Computed values

Calculations on hexagonal CoNiP (P-62m, hexagonal) with AM05 (remark: doubtful: it includes the strain energy of another functional's geometry) yield an enthalpy of formation of -0.62 eV per atom.

With HSE, we obtain for K3Rb3S2Se3Te (R3, rhombohedral) (uniaxial strain ∥ [1-100]: -1.5%) (remark: without LO-TO splitting) a highest phonon wavenumber at q = 0 (without LO–TO splitting) of 373 1/cm.

With PET-OMat-S (machine-learned potential), we obtain for Ag2InSn3 (Fmm2, orthorhombic) a Hill shear modulus of 14.84 GPa, an E_VRH of 40.83 GPa, a largest normal-mode wavenumber at the simulation cell's Brillouin-zone center of 144.8 1/cm, an energy of mixing ΔE_mix (reference states: AgIn2 and AgSn2, both in space group I4/mcm) of -11.73 meV atom⁻¹, a Poisson's ratio ν_H in the Hill approximation of 0.376 and a longitudinal wave speed c_L in a polycrystal of 3.074 km/s.

Calculations on In2PdSc (P4/mmm, tetragonal) with LDA yield a mean carrier speed at the Fermi energy of 3.952 10⁵ m/s.

With LDA, we obtain for Cl2HgO2Sr2 (C2/m, monoclinic) an atomic volume of 20.4 A^3/atom.

Calculations on anti-CdI2-type tantalum hemicarbide (sheared by +3.6% between the [11-20] and [1-100] axes) with OFR2 yield a mean density of states in a window of roughly ±0.2 eV centred on E_F of 0.240 states/eV per atom, an E_strain of 8.898 meV atom⁻¹ and a shear stress τ of 5.654 GPa.

With TPSS, we obtain for P3Sc4Se (Pm-3m, cubic) a mean density of states in a window of roughly ±0.2 eV centred on E_F of 0.206 states/eV per atom.

Calculations on In4SSe3 (R3m, rhombohedral) (under biaxial strain of -1% in the (0001) plane) with r2SCAN+D3(BJ) yield an E_strain of 1.609 meV atom⁻¹ and a mean in-plane stress σ_∥ (positive = tensile) of -0.916 GPa.

Calculations on ZrWFe2 (P4/mmm) with EAM (force field) (remark: without LO-TO splitting) yield a highest phonon wavenumber at q = 0 (without LO–TO splitting) of 249 1/cm.

With r²SCAN, we obtain for RhV (Cmmm, orthorhombic) (under biaxial strain of +3% in the (100) plane) an atomic volume of 13.8 A^3/atom. When unstrained RhV (P4/mmm) is measured, the volume is 13.58 Å³/atom (diffraction).

Calculations on B2NRh2Sr (I4/mmm, tetragonal) (at p = 2.5 GPa) with GGA-PBEsol (remark: without LO-TO splitting) yield a highest phonon wavenumber at q = 0 (without LO–TO splitting) of 1208 1/cm.

Calculations on Se5Zr (Cmcm, orthorhombic) with r2SCAN+D3(BJ) (remark: without LO-TO splitting) yield a highest phonon wavenumber at q = 0 (without LO–TO splitting) of 308 1/cm.